1. cubic CaTiO3, -1% biaxial strain in the (001) plane: r2SCAN computed Eg^dir 2.802 eV [experimental value: unstrained CaTiO3 (orthorhombic perovskite, Pnma): smallest direct gap 3.5 eV (Gamma-Gamma, approximate)]
2. ordered In0.75Ga0.25As in Pmm2, no. 25, +2% biaxial strain in the (001) plane: SevenNet-0 (machine-learned potential) strain energy 4.329 meV per atom, average in-plane stress (tensile positive) 1.204 GPa
3. TiCrO2Br2 in Pmm2: rVV10 mean density of states in a window of roughly ±0.2 eV centred on EF 0.677 states/eV per atom, degree of spin polarisation around EF 99.74 %, maximum local spin moment 2.567 μB
4. TiSiC2 in P3m1, no. 156: GW (G0W0@PBE) computed Eg^dir 1.690 eV
5. 1T-TiSe2 in P-3m1, no. 164, at 1.5 GPa: r²SCAN+D3(BJ) (remark: without LO-TO splitting) maximum zone-center phonon frequency (no LO-TO splitting) 321 cm⁻¹
6. SnSiO4 in Cmmm: GW (G0W0@PBE) computed Eg^dir 4.166 eV
7. Co9Pd5 in P3m1, no. 156: PBEsol total magnetic moment per atom 1.22 Bohr magnetons per atom
8. ZrSe2 in P2_1/c, no. 14: PET-OMat-S+D3(BJ) (machine-learned potential) average volume per atom 22.5 Å3/atom
9. Li2ScAlO4 in P-3m1, no. 164: r2SCAN E_form -2.84 eV per atom
10. BaFe2S4 in I4/m, no. 87, -0.5% uniaxial strain along [001]: PBE axial stress under uniaxial loading (tensile positive) -0.785 GPa
11. ZnMnTe2 in Pmmm, +1.5% biaxial strain in the (010) plane: optB88-vdW total magnetic moment per atom 0.00 Bohr magnetons per atom
12. ordered SrHf0.5Ti0.5O3 in Amm2, no. 38: GLLB-SC electron effective mass 2.52 mₑ
13. MnNiP in P-62m, no. 189, +0.8% biaxial strain in the (10-10) plane: PBEsol mean density of states in a window of roughly ±0.2 eV centred on EF 0.608 states/eV per atom, degree of spin polarisation around EF -63.78 %, maximum local spin moment 2.291 μB, strain energy 1.302 meV per atom, average in-plane stress (tensile positive) 2.522 GPa
14. ordered ZnS0.5Te0.5 in P3m1, no. 156, -0.75% biaxial strain in the (11-20) plane: PET-OMat-S (machine-learned potential) (remark: without LO-TO splitting) maximum zone-center phonon frequency (no LO-TO splitting) 280 cm⁻¹
15. Ba2SrHf3O9 in P4/mmm, no. 123: r2SCAN electron effective mass 0.49 mₑ
16. AuAg2Sb in P3m1, no. 156: PBE lowest q = 0 optical phonon frequency ν_opt (minus sign if imaginary) 18.12 cm⁻¹
17. ordered Cd0.125Zn0.875Te in R3m, no. 160: PBE E_form -0.45 eV per atom
18. ordered ZnGa1.5Al0.5O4 in R-3m, no. 166, +0.75% biaxial strain in the (0001) plane: MACE-MPA-0 (machine-learned potential) average volume per atom 10.7 Å3/atom
19. Pb2ZrTiO6 in Pmm2: PBE (remark: without LO-TO splitting) maximum zone-center phonon frequency (no LO-TO splitting) 718 cm⁻¹
20. D03 Cu3Al: PBEsol average volume per atom 12.1 Å3/atom
21. Ta3V3Sb2 in Pmm2, no. 25: PBE average volume per atom 17.0 Å3/atom
22. ordered WSe1.5Te0.5, freestanding sheet: LDA hole conductivity effective mass (directional harmonic mean) 0.402 mₑ
23. Ga2AlN3 in P-3m1, no. 164, at 8 GPa: WC computed Eg^dir 2.798 eV [experimental value: Ga2AlN3 (alloy, P63mc): band gap 4.09 eV (film, photoluminescence peak)]
24. TiMoGe2Si2 in C2: PET-OMAD-S (machine-learned potential) E_form -0.47 eV per atom